MgGa₂Se₂Te₂ (C2, no. 5) by DFT-PBEsol → volume 28.2 Å³/atom
Al₂NP (Pmn2₁, no. 31), under biaxial strain of +2% in the (001) plane by PET-MAD-S 1.6 (machine-learned potential) → volume 15.0 Å³/atom
InGa₆P₇ (Imm2, no. 44) by DFT-r2SCAN → volume 21.0 Å³/atom
Pb₃MgSe₄ (R3̄m, no. 166) by DFT-r2SCAN → volume 27.2 Å³/atom
Sr₂Ag₃In (Cm, no. 8) by GAM → volume 29.9 Å³/atom
PdAg₄Sn (C2/m, no. 12) by MACE-MPA-0 (machine-learned potential) → volume 18.3 Å³/atom
AgH3N3C3O3Cl (R3m) by DFT-r2SCAN → volume 13.4 Å³/atom
ordered Si₀.₅Sn₀.₅ (P6₃mc, no. 186) by DFT (LDA) → volume 25.9 Å³/atom
LiAlO₂ (lithium aluminate) (R3̄m, no. 166) by DFT-PBEsol → volume 9.8 Å³/atom; vs experiment: LiAlO2 (P41212): volume 10.43 Å³/atom (345 K, diffraction)
WO₂Cl₂ (tungsten dichloride dioxide) (Pmc2₁, no. 26), under biaxial strain of -2% in the (100) plane by r2SCAN+rVV10 → volume 22.7 Å³/atom
Cs₂KNaOAt₂ (Immm, no. 71) by PET-MAD-S 1.6 (machine-learned potential) → volume 41.0 Å³/atom
Y₂ZnAl (Amm2, no. 38) by r2SCAN+SOC → volume 24.2 Å³/atom